DFT results

According to r²SCAN+rVV10, tetragonal Sr₄PbTe₅ in I4/m, no. 87 has a theoretical bandgap energy of 2.13 eV. According to optB88-vdW, tetragonal Ag₂ScBO₄ in I4̄, no. 82 (shear strain of +2.4% between the [100] and [001] directions) has a theoretical bandgap energy of 1.01 eV. At the DD-RSH-CAM level, wurtzite zinc telluride in P6₃mc, no. 186 shows a theoretical bandgap energy of 2.48 eV. Measurements on ZnTe (P63mc) find a band gap of 2.3 eV (nanostructure, micro-photoluminescence of single nanowires at room temperature). At the mBEEF level, hexagonal Pd₅Ga in P6̄2m, no. 189 shows a theoretical bandgap energy of 0.00 eV. At the DD-PBE0 level, Na2CdSSe in Cm shows a theoretical bandgap energy of 2.20 eV. According to HSEsol+SOC, monoclinic HfNbTa₂C₄ in P2/m, no. 10 has a theoretical bandgap energy of 0.00 eV. According to GW (G0W0@PBEsol), trigonal GeBi₄Te₇ in P3̄m1, no. 164 has a theoretical bandgap energy of 0.78 eV. When it is measured, the band gap is 0.21 eV (electrical resistivity). At the hybrid DFT (HSE06) level, monoclinic Ba₂SrP₂O₆ in C2/m, no. 12 shows a theoretical bandgap energy of 0.77 eV. According to QSGW, rhombohedral KLi₂P in R3̄m, no. 166 has a theoretical bandgap energy of 2.19 eV. According to LC-ωPBE, trigonal BaZnOS (barium zinc oxysulfide) in P3m1, no. 156 has a theoretical bandgap energy of 8.53 eV. As measured, BaZnOS (Cmcm) has a band gap of 3.9 eV (powder, diffuse reflectance). At the PBEsol0+SOC level, tetragonal ordered In₀.₈Ga₀.₂N in I4̄, no. 82 shows a theoretical bandgap energy of 1.59 eV. In the lab, In0.8Ga0.2N (alloy, P63mc) shows a band gap of 0.98 eV (film, 10 K, photoluminescence). According to HSE06+D3(BJ), trigonal SbSBr (antimony sulfobromide) in P3m1, no. 156 has a theoretical bandgap energy of 1.81 eV. Experiment gives SbSBr (Pnma) a band gap of 2.22 eV.